DFT results

| crystal | symmetry | case | theory | remark | result | observed |
|---|---|---|---|---|---|---|
| CuMn2InTe4 | I-42m | - | GGA-PBEsol | - | V/N 29.1 Å^3/atom | - |
| YScIn2N4 | I-4m2 | +3% biaxial strain in the (001) plane | r²SCAN | - | E$_{strained}$ − E$_{unstrained}$ 17.48 meV atom⁻¹; average in-plane stress (tensile positive) 6.979 GPa | - |
| Ag2HfI6 | R-3 | - | rVV10 | - | V/N 35.4 Å^3/atom | - |
| MnGa4 | Im-3m | +2% biaxial strain in the (111) plane, other dimensions held | HSE | - | calculated band gap 0.00 eV | unstrained MnGa4 (Im-3m): band gap 0 eV (a metal, no gap) |
| BaBr$_{5}$SbSr$_{3}$ | #44 | -2.4% equibiaxial strain in (010) | DSH | - | calculated band gap 2.74 eV | - |
| BiIn$_{2}$Sb | #122 | - | GAM | without LO-TO splitting | highest optical phonon frequency at Γ 144 cm-1 | - |
| SeTeZn$_{2}$ | #122 | - | PET-OMat-S+D3(BJ) (machine-learned potential) | without LO-TO splitting | highest optical phonon frequency at Γ 215 cm-1 | - |
| Al$_{3}$Mn$_{4}$Si | #123 | - | GGA-PBEsol | - | density ρ 5.707 g/cm^3; mean nearest-neighbour distance 2.476 Å; a 2.838 Å; c 11.87 Å; mean distance between the Mn site and its first-shell neighbors 2.590 Å | - |
| In4S4TeSe | Imm2 | - | MACE-MPA-0+D3(BJ) (machine-learned potential) | without LO-TO splitting | highest optical phonon frequency at Γ 339 cm-1 | - |
| NbO | R-3m | - | SOGGA | - | V/N 10.5 Å^3/atom | NbO (Pm-3m): volume 12.44 Å³/atom (diffraction) |
| Cl$_{6}$CsK$_{2}$Rh | #148 | 6 GPa | r²SCAN | - | calculated band gap 2.16 eV | - |
| CdSe$_{6}$Zn$_{5}$ | #115 | - | AM05 | - | V/N 24.2 Å^3/atom | - |